wurtzite-kesterite Cu2ZnSiS4, +1.2% (100) biaxial strain; r2SCAN+D3(BJ); mean atomic volume 17.9 Å³ per atom [observed: unstrained Cu2ZnSiS4 (Pmn21): volume 18.26 Å³/atom (296 K, diffraction)]
BaCu2Si2N (I4/mmm); r2SCAN+rVV10; mean atomic volume 16.4 Å³ per atom
MgNiTh2N4 (Pmm2); r2SCAN+SOC; mean atomic volume 15.0 Å³ per atom
VPd3Se4 (P-43m); DFT-HSE06; mean atomic volume 25.5 Å³ per atom
TiRh3 (Pm-3m), +3% uniaxial strain along [111]; BEEF-vdW; mean atomic volume 14.7 Å³ per atom [observed: unstrained TiRh3 (Pm-3m): volume 13.96 Å³/atom (diffraction)]
Fr4AgBr3 (Cmmm); DFT-r2SCAN; mean atomic volume 53.2 Å³ per atom
In4As3Sb (R3m); DFT-PBEsol; mean atomic volume 29.8 Å³ per atom
VRh (P2/m); PET-OMat-S (machine-learned potential); mean atomic volume 13.7 Å³ per atom [observed: VRh (P4/mmm): volume 13.58 Å³/atom (diffraction)]
Cs3F2Cl (P-3m1); r2SCAN+SOC; mean atomic volume 31.5 Å³ per atom
HgAsOSe (C2); TM; mean atomic volume 20.6 Å³ per atom
Tl2Ga2STe3 (P3m1); HSE06+D3(BJ); mean atomic volume 29.7 Å³ per atom
Cd2MnCl6 (P-31m); rVV10; mean atomic volume 24.4 Å³ per atom
LaMg2As2 (C2/m); optPBE-vdW; mean atomic volume 24.5 Å³ per atom
Y2Sc3AgSe8 (R3m); DFT-HSE06; mean atomic volume 27.0 Å³ per atom
Sb3AlNAs3 (Cm); DFT-r2SCAN (remark: doubtful: it relaxed to a cell whose proportions differ from the given one's by over 8%); mean atomic volume 26.0 Å³ per atom
K2InScS4 (P-3m1); r2SCAN-L; mean atomic volume 23.3 Å³ per atom